First-principles data

Within PET-OMat-S (machine-learned potential), the Ti_Sc defect (site 1 of 2) in In2 N5 Sc3 (space group C2/m, #12) (1 of 9 replaced) is found to have a substitutional energy of 1.18 eV.
Within r2SCAN+D3(BJ), a 2D slab of Ga1 In1 S2 (space group P3m1, #156) (2 layers thick) is found to have an ionization energy of 6.51 eV.
A neutral Al interstitial in MgInAlO4 (space group R3m) (28-atom cell, from the pure elements) was studied in GGA-PBEsol (remark: doubtful), where its ΔEf equals 3.58 eV.
Within GGA-PBEsol, a (001)-oriented film of Mg2 Zn1 (thickness ~14 Å, Ag replacing the outermost Mg atoms) is found to have a mean nearest-neighbor separation of 2.719 Å, a z_max − z_min of the atomic positions of 11.58 Å and a substituent–host nearest-neighbor distance in the film of 2.617 Å.
RuCoGeSi (space group P21) was studied in GGA-PBE, where its net magnetic moment μ equals 0.23 Bohr magnetons per atom.
Within GGA-PBEsol, Cu1 Mn2 Ni1 Sb2 (space group P-4m2, #115) is found to have a calculated band gap of 0.00 eV.
Within GGA-PBEsol, Ga2 Lu1 O6 Sc1 (space group Cm, #8) is found to have a density ρ of 6.445 g/cm^3, a mean nearest-neighbor separation of 1.952 Å, a unit cell dimension a of 12.23 Å, a lattice parameter b of 3.135 Å, a length of lattice vector c of 6.431 Å and a lattice angle β of the conventional cell of 107.9 degrees.
Within r²SCAN, the Hf_Sc defect in C14 ScRu2 (dopant: Hf, 25%) is found to have a N(E) within ~0.4 eV of EF of 0.964 states/eV per atom.
Within rSCAN, a (100)-oriented film of Hf1 Si2 Zr1 (~11 Å thick, indexed on the ordered crystal's axes) is found to have a N(E) within ~0.2 eV of EF of 0.467 states/eV per atom.
Within GGA-PBEsol, the (010) surface plane of Ge1 Sn1 Te2 (space group Cm, #8) (12.9-Å-thick slab) is found to have an ionization energy of 4.59 eV.
Within HSE06@PBE, a (110)-oriented film of Na2 Se1 (thickness ~10 Å, Ag replacing the outermost Na atoms) is found to have a calculated band gap of 1.34 eV.
Within HSE06@PBE, a 2D slab of O1 Pb1 (space group Pmn21, #31) (3 layers thick) (remark: doubtful: the k-points may have missed a band edge, or a crossing of bands) is found to have an electron affinity (EA) of 2.63 eV.
As measured, O5 Ta2 (phase not stated) has an electron affinity of 3.2 eV. Within GGA-PBE, the (110) surface plane of O5 Ta2 (space group Cmmm, #65) (11.0-Å-thick slab) is found to have an electron affinity (EA) of 4.17 eV.
A 2D slab of In1 S1 was studied in r2SCAN+D3(BJ), where its electron affinity (EA) equals 4.49 eV.
A 2D slab of S1 Sb4 Se3 Te2 (space group Cm, #8) (2 layers thick) was studied in rev-vdW-DF2, where its calculated direct band gap equals 0.390 eV.
Within r2SCAN+rVV10, a sheet of TiSnSe4 (space group P2/m) (1 layer) is found to have a N(E) within ~0.2 eV of EF of 0.185 states/eV per atom.
The neutral Hf_Ti defect in Hf1 O4 Ti1 (space group P21212, #18) (24-atom host supercell) was studied in r²SCAN, where its average outward relaxation of the first-neighbor shell around the defect equals 0.075 Å and its largest displacement magnitude among host-lattice atoms equals 0.120 Å.
Within LDA, the (0001) surface plane of O2 Sn1 (space group P3121, #152) (10.4-Å-thick slab) is found to have a γ_surf of 0.94 J m-2.
As substituting for Se (next to 3 Hf) in HfZrSe4 (space group P-3m1) (1 in 16) was studied in PBE+D3(BJ), where its unit cell dimension a equals 3.725 Å, its length of lattice vector c equals 11.97 Å, its average distance from the impurity site to the 3 nearest atoms equals 2.655 Å and its ΔV_atom/V_atom equals -1.531 %.
As measured, O4 W1 Zn1 (P2/c) has a = 4.684, b = 5.71, c = 4.922 Å (monoclinic wolframite, powder, diffraction, on the paper's own axes) and a density of 7.872 g/cm³ (wolframite, 298 K, X-ray diffraction). Within GGA-PBEsol, O4 W1 Zn1 (space group P2/c, #13) is found to have a unit cell dimension a of 4.671 Å, a lattice parameter b of 5.717 Å, a length of lattice vector c of 4.927 Å, a density ρ of 7.905 g/cm^3, a mean nearest-neighbor separation of 1.881 Å and a lattice angle β of the conventional cell of 90.61 degrees.
A 2D slab of Hf1 Se6 Zr2 (space group P-31m, #162) (thickness 1 layer) was studied in PBE+D3(BJ), where its electron affinity (EA) equals 5.09 eV.
The neutral W_i defect in S5 Se3 W4 (space group Pm, #6) (supercell size: 24 atoms, reference: pure elements) was studied in LDA (remark: doubtful: it includes the strain energy of another functional's geometry), where its ΔEf equals 3.81 eV.
Cd5STe4 (space group R3m) was studied in GGA-PBEsol, where its formation energy per atom equals -0.39 eV/atom.
A 2D slab of Td-WTe2 (2 layers thick) was studied in rev-vdW-DF2, where its N(E) within ~0.2 eV of EF equals 0.188 states/eV per atom.